Calculated properties

r2SCAN+rVV10 gives TiPtCa2O6 in P2_1/c, #14 an average volume per atom of 11 Å³ per atom. r²SCAN gives Cu3MoAsSe3 in Pma2 an average volume per atom of 22 Å³ per atom. r²SCAN predicts that AgYF4 in P3, #143 has an average volume per atom of 13 Å³ per atom. GGA-PBEsol gives CuLiO in I4/mmm, #139 an average volume per atom of 11 Å³ per atom. Experiment gives CuLiO (I4/mmm) a volume of 11.50 Å³/atom (diffraction). HSE06+D3 gives lithium hexafluorobismuthate in P-3, #147 an average volume per atom of 13 Å³ per atom. Measurements on LiBiF6 (R-3) find a volume of 13.55 Å³/atom (diffraction). r2SCAN+rVV10 predicts that Rb2SbH in I4mm has an average volume per atom of 41 Å³ per atom. r²SCAN predicts that Nb4LaS8 in P6_3/mmc, #194 has an average volume per atom of 22 Å³ per atom. r2SCAN+U+rVV10 predicts that SnCu6O8 in Fm-3m, #225 has an average volume per atom of 13 Å³ per atom.